DFT results

## TiAl2 [P6_3/mmc, hexagonal]
HSE06 results
density of states within about 0.4 eV of the Fermi level: 0.279 states/eV per atom

## SrNiSi [P4/nmm, tetragonal], neutral Ni_{i}, simulation box of 24 atoms
HSE12s results
density of states within about 0.4 eV of the Fermi level: 0.486 states/eV per atom

## ZrTaO4 [P-1, triclinic]
HSE06 results
density of states within about 0.4 eV of the Fermi level: 0.393 states/eV per atom

## ZrNi2Al5 [C2/m, monoclinic], Hf_{Zr}, on 1 of 4 sublattice sites
LDA results
remark: doubtful
density of states within about 0.4 eV of the Fermi level: 0.301 states/eV per atom

## La2Zn3Ga4Sn [C222, orthorhombic]
HSE06 results
density of states within about 0.4 eV of the Fermi level: 0.236 states/eV per atom

## WNbCo3Al3 [P4mm, tetragonal]
PBEsol results
density of states within about 0.4 eV of the Fermi level: 0.883 states/eV per atom

## Au8Cu4Bi [C2/m, monoclinic], neutral V_{Au} (site 2 of 4), simulation box of 26 atoms
vdW-DF-C09 results
density of states within about 0.4 eV of the Fermi level: 0.352 states/eV per atom

## V3Cr2 [I4/mmm, tetragonal], W_{Cr}, on 1 of 10 sublattice sites
MS1 results
density of states within about 0.4 eV of the Fermi level: 1.184 states/eV per atom

## VS [P-6m2, hexagonal], Ti_{V}, on 1 of 18 sublattice sites
r²SCAN+D3(BJ)-ATM+SOC results
density of states within about 0.4 eV of the Fermi level: 0.681 states/eV per atom

## Fe3Sn [P6_3/mmc, hexagonal]
PBEsol results
density of states within about 0.4 eV of the Fermi level: 0.763 states/eV per atom
spin polarisation near the Fermi level: -24.51 %
largest spin moment on one atom: 2.239 μB
observed: ordered moment = 2.2 μB (for Fe, saturation magnetisation)

## HfRhAs [Pnma, orthorhombic]
mBEEF results
density of states within about 0.4 eV of the Fermi level: 0.236 states/eV per atom

## Hf3Cd2HgGa6 [C2/m]
r2SCAN results
density of states within about 0.4 eV of the Fermi level: 0.302 states/eV per atom
energy of mixing from HfHgGa2 and HfCdGa2 in the P4/mmm structure: -0.325 meV/atom